{"compound": "MnFeNi2B4", "space_group": "Pmm2", "method": "r²SCAN, harmonic", "lowest optical phonon at Γ (negative if imaginary) by r2SCAN [cm⁻¹]": 161, "highest phonon at Γ without the LO shift by r2SCAN [cm⁻¹]": 762, "lowest phonon among the waves that double the cell (negative if imaginary) by r2SCAN [cm⁻¹]": 101, "most imaginary phonon (negative, or 0 if there is none) by r2SCAN [cm⁻¹]": 0, "top of the phonon spectrum by r2SCAN [cm⁻¹]": 778, "mean phonon frequency by r2SCAN [cm⁻¹]": 405}
{"compound": "Zn2SiO4-III", "space_group": "Pnma", "method": "r2SCAN meta-GGA", "lattice thermal conductivity along a at 300 K by the Boltzmann equation in r2SCAN [W/(m K)]": 8.90, "lattice thermal conductivity along b at 300 K by the Boltzmann equation in r2SCAN [W/(m K)]": 12.67, "lattice thermal conductivity along c at 300 K by the Boltzmann equation in r2SCAN [W/(m K)]": 12.71, "free path beyond which half of the heat is carried at 300 K by the Boltzmann equation in r2SCAN [nm]": 113.8, "mean lattice thermal conductivity with one isotope of each element at 300 K by the Boltzmann equation in r2SCAN [W/(m K)]": 11.76, "share of the heat-carrying phonons' scattering that is by four-phonon collisions at 300 K by the Boltzmann equation in r2SCAN [%]": 8.6}
{"compound": "CoPtSi (cobalt platinum silicide)", "space_group": "Pnma", "method": "r2SCAN meta-GGA", "largest atomic moment [μB]": 0.77, "magnetisation [T]": 0.22, "size of the spin polarisation at Fermi level [%]": 44, "lead of parallel spins over the best other order [meV per magnetic atom]": 9}
{"compound": "YBeAl intermetallic", "space_group": "P-6m2", "system": "(0001) surface", "method": "DFT (PBEsol)", "surface energy [J/m²]": 1.5}
{"compound": "Sc2PdB3C3Bi (01-18)", "space_group": "R3", "method": "r2SCAN meta-GGA", "surface energy [J/m²]": 1.4}
{"compound": "MgSiN2 (130)", "space_group": "Pmc21", "method": "r2SCAN meta-GGA", "surface energy [J/m²]": 1.8}
{"compound": "BaPbAl4O8 (barium lead aluminum oxide)", "space_group": "Pm", "method": "r2SCAN meta-GGA", "magnetic moment [μB per atom]": 0.0}
{"compound": "Ca2Zr3C2O3", "space_group": "R-3m", "system": "(0001) surface", "method": "r2SCAN meta-GGA", "surface energy [J/m²]": 1.4}
{"compound": "Be2B3C2N7 (322)", "space_group": "P1", "method": "r²SCAN+rVV10", "surface energy [J/m²]": 2.7}
{"compound": "Y2Re3Ru intermetallic", "space_group": "P63/mmc", "method": "r2SCAN meta-GGA", "shear modulus [GPa]": 52, "Young's modulus [GPa]": 144}
{"compound": "ZnGa2SnP4 (zinc gallium tin phosphide)", "space_group": "I-42m", "system": "(103) surface", "method": "r2SCAN meta-GGA", "surface energy [J/m²]": 0.9}
{"compound": "TeO2", "space_group": "Fdd2", "method": "HSE06 hybrid DFT", "calculated band gap [eV]": 4.7, "observed": "TeO2 (P41212): band gap = 3.58 eV (powder, 295 K, diffuse reflectance)"}
{"compound": "ZnSi4C3N2", "space_group": "I-4m2", "method": "HISS", "calculated band gap by HISS [eV]": 3.30, "calculated excess of the least direct gap over the band gap by HISS [eV]": 0.07}
{"compound": "Cd3InAsSe2S", "space_group": "Pmm2", "method": "r2SCAN meta-GGA", "calculated band gap [eV]": 0.7}
{"compound": "wurtzite AlN", "method": "r2SCAN meta-GGA", "lattice thermal conductivity in its best direction at 300 K by the Boltzmann equation in r2SCAN [W/(m K)]": 341.75}
{"compound": "ZnNi9Si2AsO16", "space_group": "R-3m", "system": "double counting: following, bands: r2scan, kelvin: 600, wavelength: 5000", "method": "r²SCAN+DMFT at 600 K with no U on the anions", "paramagnet's gap in DMFT's optics [eV]": 0.0, "reflectance at 5000 nm by DMFT [%]": 66, "absorption coefficient at 5000 nm by DMFT [per μm]": 11.3, "weight of the conductivity under 0.5 eV by DMFT, as a share of the bands' [%]": 11, "solar absorptance of a metal's flat surface by DMFT [%]": 89, "daylight transmittance of a metal's 10 nm film by DMFT [%]": 94}